Computed values

Within LAK, Ge2Sn2STe3 [P4mm] is found to have an onset of strong absorption (10 per μm) of 0.966 eV, a reflectance at 589 nm of 59.05 %, a refractive index at 589 nm of 3.055, a refractive index at 193 nm of 0.929 and an extinction coefficient at 193 nm of 1.667.

tetragonal yttrium niobate [I4_1/a] (under biaxial strain of +2% in the (001) plane, other dimensions fixed) was studied in DFT-HSE06, where its onset of strong absorption (10 per μm) equals 5.741 eV, its reflectance at 589 nm equals 12.51 %, its refractive index at 589 nm equals 2.094, its extinction coefficient at 589 nm equals 0.000, its refractive index at 193 nm equals 2.872 and its extinction coefficient at 193 nm equals 0.863.

TaIr2In intermetallic [P4/mmm] was studied in DFT-HSE06 (remark: doubtful: it includes the strain energy of another functional's geometry), where its formation energy equals -0.45 eV/atom.

Within DFT-PBEsol, Pt6AgAu intermetallic [P4/mmm] (biaxial ε∥ = -1.5%, (001) plane) is found to have a density of states within about 0.2 eV of the Fermi level of 0.944 states/eV per atom and a mean in-plane stress, positive in tension of -3.751 GPa.

Cs2MgCdAg2S4 [C222] was studied in HSEsol, where its theoretical smallest direct gap equals 3.154 eV and its median energy of the optical transitions equals 6.793 eV.

CaNi2AlSi [I-4m2] was studied in PBEsol+DMFT, where its largest lasting moment of a d shell in the paramagnet equals 0.045 μB, its largest instantaneous moment of a d shell equals 0.944 μB and its mass enhancement of the quasiparticles equals 1.143.

Within DFT-PBEsol, anosovite-type tantalum(V) nitride ([001] axis strained uniaxially by -3%) is found to have a volume of 12.5 Å³/atom. In the lab, unstrained Ta3N5 (Cmcm) shows a volume of 12.73 Å³/atom (diffraction).

V3Ta5 intermetallic [P4/mmm] (biaxial ε∥ = +2%, (001) plane) was studied in DFT-PBEsol, where its density of states within about 0.2 eV of the Fermi level equals 1.612 states/eV per atom and its mean in-plane stress, positive in tension equals 4.872 GPa.

InAl5PSb5 [P3m1] (on the lattice of InGa5PSb5) was studied in DFT-PBEsol, where its shear modulus (Hill average) equals 27.52 GPa, its Young's modulus (Hill average) equals 71.39 GPa, its elastic constant C11 equals 98.44 GPa, its elastic constant C12 equals 41.10 GPa, its elastic constant C13 equals 34.24 GPa and its elastic constant C33 equals 111.9 GPa.

the scandium antimonide Sc5Sb [Cmmm] was studied in DFT-r2SCAN, where its volume equals 23.5 Å³/atom.

Fe5B2Si [I4/mcm] (under an applied pressure of 6 GPa) was studied in PET-OMat-S (machine-learned potential), where its volume equals 9.4 Å³/atom.

Within DFT-r2SCAN, the hafnium zirconium boride HfZrB [P2_1/m] (P21/m ordered phase, 54% dissimilar pairs) is found to have a formation energy of -0.51 eV/atom.

Within DFT-r2SCAN, Ba4Ta2O9 [P63/m] (-2.4% uniaxial strain along [1-100]) is found to have an energy relative to the unstrained cell of 3.369 meV/atom and a uniaxial stress, positive in tension of -2.420 GPa.

the palladium nickel germanide PdNi3Ge2 [P4mm] was studied in PET-OMat-S (machine-learned potential), where its elastic constant C44 equals 20.33 GPa, its Poisson's ratio (Hill average) equals 0.407, its longitudinal speed of sound in a polycrystal equals 4.785 km/s, its transverse speed of sound in a polycrystal equals 1.898 km/s and its elastic Debye temperature equals 271.0 K.

Within BEEF-vdW, ZrMnRhGe [F-43m] (on the lattice of TiMnRhGe) is found to have a largest spin moment on one atom of 0.000 μB, a Poisson's ratio (Hill average) of 0.325, a longitudinal speed of sound in a polycrystal of 6.633 km/s, a transverse speed of sound in a polycrystal of 3.374 km/s and an elastic Debye temperature of 473.2 K.

MnAl2TiO6 [R3] (-1% biaxial strain in the (0001) plane) was studied in rigid-ion Morse (force field) (remark: not the ground state), where its energy relative to the unstrained cell equals 2.808 meV/atom and its mean in-plane stress, positive in tension equals -4.715 GPa.